Computed values

At the hybrid DFT (HSE06) level, SrMg$_2$F$_6$ (space group #12) shows a computed minimum direct band gap of 9.297 eV.
Experimentally, ZnGeN2 (Pna21) has a band gap of 3.4 eV (vapor-liquid-solid grown, photoluminescence). At the M06-2X level, orthorhombic ZnGeN2 (space group Pna21) (+2.25% uniaxial strain along [100]) shows a computed minimum direct band gap of 6.633 eV.
According to hybrid DFT (HSE06), Pb$_2$MgSe$_3$ (space group #71) ((001) plane strained biaxially by +2%) has a computed minimum direct band gap of 1.606 eV, a reciprocal of the direction-averaged inverse hole effective mass of 0.214 m_0, an E$_{strain}$ of 6.397 meV per atom and a mean in-plane stress (negative in compression) of 1.909 GPa.
At the hybrid DFT (HSE06) level, Y$_2$C$_3$N$_6$ (space group #167) (+3.6% biaxial strain parallel to (0001), zero out-of-plane strain) shows a computed minimum direct band gap of 5.213 eV, an E$_{strain}$ of 16.34 meV per atom and a mean in-plane stress (negative in compression) of 4.426 GPa.
According to MVS, Te2I (space group C2/m) (+4.5% shear strain between [001] and [010]) has a computed minimum direct band gap of 1.433 eV.
According to DFT (PBEsol), AgGaSe$_2$O$_8$ (space group #12) (ε_[001] = +1.2%, uniaxial) has a computed minimum direct band gap of 0.971 eV.
At the vdW-DF2 level, Ga2Al2PSb3 (space group C2) (remark: doubtful: the gap is so narrow that the bands may be crossed or inverted) shows a computed minimum direct band gap of 0.038 eV.
At the sX-LDA level, C$_4$H$_5$N$_3$O$_2$ (space group #1) (at 4 GPa) shows a computed minimum direct band gap of 2.529 eV.
According to hybrid DFT (HSE06), GaIn$_3$P$_2$Sb$_2$ (space group #38) has a computed minimum direct band gap of 0.311 eV.
According to r2SCANh, AgAuCl4 (space group C2/m) (+3% uniaxial strain along [001]) has a computed minimum direct band gap of 1.864 eV.
According to DFT (PBEsol), Pb$_2$SnTiO$_6$ (space group #225) ((001) plane strained biaxially by +1.5%) has a computed minimum direct band gap of 2.319 eV.
At the DFT (LDA) level, Ga$_2$AlN$_2$P (space group #44) ((010) plane strained biaxially by +0.5%) shows a computed minimum direct band gap of 0.281 eV.
When unstrained Cu2ZnGeS4 (Pmn21) is measured, the smallest direct gap is 2.38 eV (300 K, electrolyte electroreflectance). According to SCAN, Cu2ZnGeS4 (space group Ama2) (-1% biaxial strain in the (001) plane) has a computed minimum direct band gap of 0.671 eV.
At the r2SCANh level, Sr$_4$Al$_2$Ge$_2$AsP (space group #6) shows a computed minimum direct band gap of 1.302 eV and a median energy of optical transitions of 3.241 eV.
At the hybrid DFT (HSE06) level, Tl$_2$HCl (space group #123) shows a computed minimum direct band gap of 2.014 eV and a reciprocal of the direction-averaged inverse hole effective mass of 0.332 m_0.
In experiments on unstrained InSe (rhombohedral, R3m), the smallest direct gap is 1.35 eV. At the rev-vdW-DF2 level, rhombohedral InSe (ε_[1-100] = +1%, uniaxial) (remark: doubtful: the gap is so narrow that the bands may be crossed or inverted) shows a computed minimum direct band gap of 0.099 eV.